Simulation summary

crystal, symmetry, case, theory, result, lab value
IrRbCsCl4Br2, No. 119, "(001) biaxial strain, ε_∥ = +3.6%, ε_⊥ = 0", DFT (PBEsol), calculated band gap 0.0 eV, -
IrV7, No. 139, -, HSE06 hybrid DFT, formation energy -0.4 eV/atom, -
AgCa4O5, No. 87, -, SCAN+rVV10, density of states within about 0.2 eV of the Fermi level 0.485 states/eV per atom, -
PdHf2As4, No. 115, -, r2SCAN meta-GGA, volume 19 Å³/atom, -
Cu3AlPt2TaTi, No. 25, "(001) biaxial strain, ε_∥ = -3%, ε_⊥ = 0", OFR2, density of states within about 0.2 eV of the Fermi level 0.604 states/eV per atom, -
AgSbF4, No. 123, -, DFT (PBEsol), lowest optical phonon at the zone centre (negative if imaginary) -159.9 cm⁻¹; onset of strong absorption (10 per μm) 3.886 eV; reflectance at 589 nm 12.09 %; refractive index at 589 nm 2.066; extinction coefficient at 589 nm 0.004; refractive index at 193 nm 1.421, -
NaCsGeF6, No. 149, -, PET-MAD-S 1.6 (machine-learned potential), bulk modulus 26 GPa, -
hcp Ru, P63/mmc, -, EAM (force field), shear modulus (Hill average) 192.4 GPa; Young's modulus (Hill average) 506.6 GPa; energy relative to the fcc structure -152.2 meV/atom; Poisson's ratio (Hill average) 0.317; longitudinal speed of sound in a polycrystal 7.618 km/s; transverse speed of sound in a polycrystal 3.946 km/s, "shear modulus = 175 GPa (298 K), Young's modulus = 432 GPa (hcp), Poisson's ratio = 0.251 (hcp), longitudinal speed of sound = 6.78 km/s (single crystal, 295 K), transverse speed of sound = 3740 m/s (hcp)"